DFT results

According to DFT-HSE06, M'-YTaO4 [P2/c] (+1% biaxial strain in the (100) plane) has a calculated band gap of 5.71 eV. As measured, YTaO4 (P2/c) has an optical gap of 5.1 eV (at an unstated temperature, from absorption and luminescence, on a powder).
At the RS-DDH level, AZTS [I-42m, no. 121] shows a calculated band gap of 1.44 eV.
According to vdW-DF2, MgCaSrN6C6O6 [R3, no. 146] has a calculated band gap of 4.20 eV.
According to LDA (VWN), BaSn3Pd [I4mm] has a calculated band gap of 0.00 eV.
According to DFT-PBEsol, BaMgPH [P63mc] (-2% biaxial strain in the (0001) plane) has a calculated band gap of 1.04 eV.
At the DFT-r2SCAN level, Ti2Ta4N3 [Cm] shows a calculated band gap of 0.00 eV.
At the DFT-HSE06 level, InNaRb2Br4 [P2/m, no. 10] shows a calculated band gap of 3.68 eV.
According to B3PW91, GaIn3Se3S [R3m, no. 160] (at 2 GPa) has a calculated band gap of 1.50 eV.
According to r2SCAN-L, BiSnAg4 [F-43m, no. 216] has a calculated band gap of 0.00 eV.
According to sX-LDA, NbTaB4 [Pmma, no. 51] (2/2 SL) has a calculated band gap of 0.00 eV.
At the DFT-r2SCAN level, Co4Y4SiGe3 [I4mm, no. 107] shows a calculated band gap of 0.00 eV.
According to DFT-HSE06, ScIr2Ga2 [I4/mmm] has a calculated band gap of 0.00 eV.
According to evGW0@r2SCAN, PbAg2SrCl6 [R-3, no. 148] (at 3 GPa) has a calculated band gap of 5.17 eV.
At the DFT-HSE06 level, K2Rb3CsAs2 [P3m1, no. 156] (at 1 GPa) shows a calculated band gap of 0.60 eV.
According to evGW0@PBEsol, Sr5BaO6 [P-62m, no. 189] has a calculated band gap of 4.58 eV.
At the DFT-HSE06 level, pyrochlore lutetium dititanate (+1% axial strain along [001] at fixed cross-section) shows a calculated band gap of 4.30 eV.